formula; space group; system; theory; formation enthalpy [eV atom⁻¹]; measured
Tb₂Se₃ (terbium(III) selenide); Pnma; -; HSE06+D3; -2.24; -
CrMn₂B₄; Immm; -; r2SCAN; -0.42; -
Ru2Si; Pnma; -; r2SCAN; -0.40; -
Cu3Co3Te2O12; I213; -; r2SCAN+U; -1.13; -
neodymium orthoferrite (NdFeO₃); -; -; r2SCAN+U; -2.81; formation enthalpy -1360 kJ/mol (compiled experimental thermochemistry)
rhombohedral BiAlO₃; R3c; -; r2SCAN+rVV10; -2.35; -
Ag₂NiF₄; P2₁/c; -; r2SCAN; -1.63; -
Ca2ZnGa3; Cm; -; r2SCAN; -0.55; -
CdZn4Se5; I-4m2; -; HSE06+D3; -0.80; -
Sc₂Pt; Pnma; -; r2SCAN; -1.05; -
NbPt₆Ga; Fm-3m; -; r2SCAN; -0.55; -
Fe₇Co₂; P-3m1; -; r2SCAN; -0.11; -
LiPtBi; F-43m; -; MS2; -0.39; -
Fe₄Ni₃; I4/mmm; -; r2SCAN; -0.08; -
Hf₃ZrO₈; I-42m; -; r2SCAN+rVV10; -3.81; -
V₃W₂; C2/m; treated as non-magnetic; r2SCAN; -0.07; -
FeNiSb₄; P2/m; -; r2SCAN; -0.06; -
GdTiO₃; Pnma; -; r2SCAN; -3.49; -
Ba₂CeMnO₅; P2₁/c; -; r2SCAN+U; -3.01; -
HfMn₆Sn₆; P6/mmm; -; r2SCAN; -0.10; -
K₁₀Co₄O₉; P1; -; r2SCAN; -1.36; -
MnIr₂; Cmcm; -; r2SCAN; -0.23; -
MnFeAl₁₂; Amm2; -; r2SCAN; -0.12; -
B32 LiIn; -; -; r2SCAN+rVV10; -0.35; -
La₃SnSi; Cmcm; -; r2SCAN+rVV10; -0.75; -
beta-MoSi2; P6222; -; r2SCAN; -0.44; MoSi2 (I4/mmm): formation enthalpy -137 kJ/mol (give or take 0.016, at 298 K, by combustion calorimetry)
MnPd₂As; Fm-3m; -; r2SCAN; -0.35; -
tetragonal BaO2; I4/mmm; -; r2SCANh; -2.08; formation enthalpy -634.2 kJ/mol (298 K, Kubaschewski thermochemical tables)
LiSiBO4; I-4; -; r2SCAN0; -2.84; -
Fe₁₃Co₃; P4/mmm; -; r2SCAN; -0.10; -
anti-Ruddlesden-Popper Sr₄Sb₂O; I4/mmm; -; r2SCAN0; -1.88; -
Sn5Se6; C2/m; -; r2SCAN; -0.40; -